DFT results

crystal	symmetry	case	measured	method	remark	result
Zr2Ni3CuGa2(11-20) surface	P3m1	d_slab = 6.1 Å	-	DFT (PBEsol)	-	average DOS within approximately ±0.2 eV of the Fermi level 0.894 states/eV per atom
Au4Ag5In	C2/m	-	-	DFT (LDA)	doubtful	average DOS within approximately ±0.2 eV of the Fermi level 0.257 states/eV per atom
Hf2ZrIn3	-	film with its surfaces parallel to the (010) planes, ~13 Å slab cut parallel to {110} of the tetragonal parent structure, with Sn occupying the outermost In sites	-	hybrid DFT (HSE06)	doubtful	average DOS within approximately ±0.2 eV of the Fermi level 0.497 states/eV per atom
TiPdCuIn	F-43m	-	-	TASK	-	average DOS within approximately ±0.2 eV of the Fermi level 0.455 states/eV per atom; average Fermi velocity 3.753 10⁵ m/s
BaAuO2(10-10) surface	R-3m	d_slab = 10.9 Å	-	SG4	-	average DOS within approximately ±0.2 eV of the Fermi level 1.550 states/eV per atom
PtCuAl(110) surface	F-43m	d_slab = 4.1 Å	-	DFT (r2SCAN)	-	average DOS within approximately ±0.2 eV of the Fermi level 0.377 states/eV per atom
Mn2Pt6Ni(001) surface	Fmmm	d_slab = 17.4 Å	-	DFT (PBEsol)	not the ground state	average DOS within approximately ±0.2 eV of the Fermi level 1.032 states/eV per atom; spin polarisation near the Fermi level 36.29 %; maximum local spin moment 3.854 Bohr magnetons
U2Pd2In	P4/mbm	-	ordered moment 1.6 μB (for U, 10 K, neutron diffraction)	PBEsol+SOC	-	average DOS within approximately ±0.2 eV of the Fermi level 2.403 states/eV per atom; maximum local spin moment 1.601 Bohr magnetons; max. abs. orbital moment on a single atom 2.160 Bohr magnetons
Ni2Cu(001) surface	C2/c	d_slab = 8.1 Å	-	hybrid DFT (HSE06)	doubtful: the cells may be in different spin or electronic states, so their differences needn't come from the stated change	average DOS within approximately ±0.2 eV of the Fermi level 0.214 states/eV per atom; spin polarisation near the Fermi level 19.57 %; maximum local spin moment 0.971 Bohr magnetons
Pd3Ag(111) surface	Pm-3m	d_slab = 11.3 Å	-	rMS-RPBEl	doubtful	average DOS within approximately ±0.2 eV of the Fermi level 1.082 states/eV per atom
AuCu5Sn6(11-20) surface	P-31m	d_slab = 7.2 Å	-	DFT (PBEsol)	-	average DOS within approximately ±0.2 eV of the Fermi level 0.519 states/eV per atom
AuCuSn2(10-10) surface	P-3m1	d_slab = 11.0 Å	-	DFT (LDA)	-	average DOS within approximately ±0.2 eV of the Fermi level 0.461 states/eV per atom
LaRhGe(110) surface	C2/m	d_slab = 8.2 Å	-	DFT (r2SCAN)	-	average DOS within approximately ±0.2 eV of the Fermi level 0.792 states/eV per atom
ScPd6Ga2(100) surface	C2/m	d_slab = 7.6 Å	-	hybrid DFT (HSE06)	-	average DOS within approximately ±0.2 eV of the Fermi level 0.396 states/eV per atom
Ag5Al(010) surface	Cmmm	d_slab = 18.1 Å	-	hybrid DFT (HSE06)	doubtful	average DOS within approximately ±0.2 eV of the Fermi level 0.265 states/eV per atom
CaIrNiP2(100) surface	I-4m2	d_slab = 5.9 Å	-	hybrid DFT (HSE06)	-	average DOS within approximately ±0.2 eV of the Fermi level 0.288 states/eV per atom
Zr5TaZn4	P4/mmm	-	-	hybrid DFT (HSE06)	-	average DOS within approximately ±0.2 eV of the Fermi level 0.489 states/eV per atom
CeAgSi2	Cmcm	(001) surface, 8.3 Å film	-	hybrid DFT (HSE06)	-	average DOS within approximately ±0.2 eV of the Fermi level 0.338 states/eV per atom; spin polarisation near the Fermi level -2.36 %; maximum local spin moment 0.985 Bohr magnetons
beta-diniobium carbide(10-10) surface	-	d_slab = 6.2 Å	-	hybrid DFT (HSE06)	-	average DOS within approximately ±0.2 eV of the Fermi level 0.317 states/eV per atom
Co6BSn2(111) surface	Fm-3m	d_slab = 4.3 Å	-	DFT (r2SCAN)	doubtful	average DOS within approximately ±0.2 eV of the Fermi level 0.510 states/eV per atom; spin polarisation near the Fermi level -12.49 %; maximum local spin moment 1.649 Bohr magnetons
Y5Te	P4/mmm	-	-	hybrid DFT (HSE06)	-	average DOS within approximately ±0.2 eV of the Fermi level 1.291 states/eV per atom
Zr6GaBi2(10-10) surface	P-62m	d_slab = 19.9 Å	-	optPBE-vdW	-	average DOS within approximately ±0.2 eV of the Fermi level 0.774 states/eV per atom
ZrRhPdAl(100) surface	I-4m2	d_slab = 6.2 Å	-	DFT (r2SCAN)	-	average DOS within approximately ±0.2 eV of the Fermi level 0.667 states/eV per atom
Ag3Cu4	Cm	(010) surface, 4.1 Å film	-	DFT (PBEsol)	-	average DOS within approximately ±0.2 eV of the Fermi level 0.318 states/eV per atom